DFT-LDA run on AlBInSb3 in No. 8 finished: calculated E_gap = 0.00 eV
DFT-LDA run on Cl2H4O2Sr in No. 12 finished: calculated E_gap = 5.13 eV
r2SCAN+D3(BJ)-ATM run on tetradymite-type Bi2Te2Se in R-3m, -3% uniaxial strain along [1-100] finished: calculated E_gap = 0.63 eV; vs experimental value: unstrained Bi2Te2Se (kawazulite, rhombohedral tetradymite-type, R-3m): band gap = 0.3 eV (single crystal, 295 K, infrared reflectance with Kramers-Kronig analysis)
DFT-LDA run on MgSSeZn in No. 25 finished: calculated E_gap = 1.84 eV
LDA (VWN) run on AgAl5Ti4 in No. 123, constrained to the Ni4AgAl5 lattice finished: calculated E_gap = 0.00 eV
HSE06 hybrid DFT run on Ga2InN4Y in No. 82, -3.6% (001) biaxial strain, out-of-plane dimension fixed finished: calculated E_gap = 2.87 eV
HSE06 hybrid DFT run on α-Ga2O3 in No. 167 finished: calculated E_gap = 4.64 eV; vs experimental value: band gap = 5.1 eV (α, corundum)
PBE0-1/3 run on HgMgSe2 in Cm, at 4 GPa finished: calculated E_gap = 2.84 eV
M06-SX run on AgCuAl2O4 in P-6m2, -2.4% biaxial strain in the (0001) plane finished: calculated E_gap = 2.87 eV
LC-ωPBE run on MgPb3S5Sn in No. 160, constrained to the Pb3CdSnS5 lattice finished: calculated E_gap = 4.48 eV
r2SCAN meta-GGA run on SSc2Te in No. 166 finished: calculated E_gap = 0.00 eV
PBEsol+DMFT run on Br6IrMn in No. 148 finished: calculated E_gap = 0.00 eV
HSE06 hybrid DFT run on AuO4S in No. 82 finished: calculated E_gap = 0.00 eV
r2SCAN0 run on BaMg2N2 in P-3m1, at 12 GPa finished: calculated E_gap = 2.74 eV
r2SCAN+SOC run on GeSn in No. 164, under 4 GPa finished: calculated E_gap = 0.00 eV
HSE06 hybrid DFT run on AlGaSe5 in No. 82 finished: calculated E_gap = 2.46 eV
DFT (PBEsol) run on η-Hf3N2 in No. 166 finished: calculated E_gap = 0.00 eV
optB88-vdW run on MoSiTi in No. 69 finished: calculated E_gap = 0.00 eV
r2SCAN+rVV10 run on Fe2Ga2La in No. 139 finished: calculated E_gap = 0.00 eV
HSE06 hybrid DFT run on GeSb2Se2Te2 in No. 166, +2% (10-10) biaxial strain, out-of-plane dimension fixed finished: calculated E_gap = 0.00 eV
HSE06 hybrid DFT run on GeSi4Sn in No. 119 finished: calculated E_gap = 0.86 eV
HSE06 hybrid DFT run on AgGeRhS4 in No. 74, constrained to the AgRhSnS4 lattice finished: calculated E_gap = 1.40 eV
DFT (PBEsol) run on Li3O4Ta in No. 12, biaxially strained by -1% in the (001) plane finished: calculated E_gap = 2.53 eV; vs experimental value: unstrained Li3O4Ta (alloy, Fm-3m): band gap = 4.65 eV
r2SCAN+D3(BJ) run on Cl4CuSc in No. 82 finished: calculated E_gap = 2.52 eV